Computed values

crystal	space group	system	method	a-axis lattice constant [Å]	lattice constant c [Å]	mass density [g/cm^3]	mean nearest-neighbour distance [Å]	shortest bond length from K to its first coordination sphere [Å]	distance from potassium to the furthest atom in its first coordination sphere [Å]	experiment
K2PtC2	P-3m1	+2% uniaxial strain along [11-20]	DFT-r2SCAN	5.121	5.196	4.123	2.095	2.989	3.042	unstrained K2PtC2 (P-3m1): a = 5.094, c = 5.227 Å (4 K, neutron powder diffraction)